Calculated properties

| formula | space group | case | observed | functional | remark | result |
|---|---|---|---|---|---|---|
| Ba2MgSn6(10-10) surface | P-3m1 | 6.0 Å thick layer | - | hybrid DFT (HSE06) | - | WF 3.2 eV |
| La2Ir3AgGa4 | P-4m2 | neutral vacant Ga site (site 3 of 3), vs. pure elements, 30 atoms/cell | - | DFT (r2SCAN) | - | E_form 1.6 eV |
| YSc6InN8 | R3m | neutral vacant Sc site (site 5 of 6), vs. pure elements, 48 atoms/cell | - | MACE-MPA-0 (machine-learned potential) | - | E_form 7.3 eV |
| LaNi2Al5 | Immm | substitutional Zn impurity at the Ni site, 1/8 substitution | - | r²SCAN+rVV10 | doubtful: it includes the strain energy of another functional's geometry | energy of substitution 1.3 eV |
| Cu4O3 | I4_1/amd | - | ordered moment = 0.46 μB (single crystal, for Cu, single-crystal neutron diffraction) | PBEsol+D3(BJ) | - | N(E) within ~0.4 eV of E_F 0.474 states/eV per atom; spin polarisation near the Fermi level 2.53 %; maximum atom-resolved spin moment 0.176 Bohr magnetons |
| YScO3 | Pnma | (001) surface, 10.8 Å film | - | r²SCAN+D3(BJ) | - | VBM depth below vacuum 5.8 eV |
| scandium monosilicate (Sc2SiO5) | I4_1/amd | neutral vacant Sc site, 32-atom supercell | - | DFT (r2SCAN) | - | avg. 1NN radial relaxation around the defect (+ outward, − inward) 0.220 Å; greatest distance moved by any host atom 0.351 Å |
| YZrZn2 | Fm-3m | - | - | DFT (r2SCAN) | - | lattice parameter a 6.880 Å; calculated density 6.342 g/cm3; average nearest-neighbor distance 2.979 Å; shortest interatomic distance 2.979 Å |